First-principles data

When YScO3 (Ibca) is calculated with r2SCAN, the volume is 13.4 Å³ per atom.

When a chemically disordered alloy of Al0.745Ga0.255As (F-43m) is calculated with r2SCAN, the volume is 22.9 Å³ per atom.

When CrO2F2 (P21/c) is calculated with r2SCAN+rVV10, the volume is 12.2 Å³ per atom. Experiment gives it a volume of 12.49 Å³/atom (153 K, diffraction).

We ran r2SCAN on CuNbO3F (P-1) and found that its volume is 12.5 Å³ per atom. Experiment gives CuNbO3F (P-1) a volume of 12.44 Å³/atom (diffraction).

When a chemically disordered alloy of GdAl0.375V0.625O3 (Pnma) is calculated with r2SCAN+U, the volume is 11.1 Å³ per atom.

When UO2Cl (Cmcm) is calculated with r2SCAN+rVV10, the volume is 19.1 Å³ per atom.

When a random alloy of Co0.5Pd1.5MnAl (Fm-3m) is calculated with r2SCAN, the volume is 13.9 Å³ per atom.

When a chemically disordered alloy of Zr1.5Ti1.5Si (P42/n) is calculated with r2SCAN, the volume is 18.6 Å³ per atom.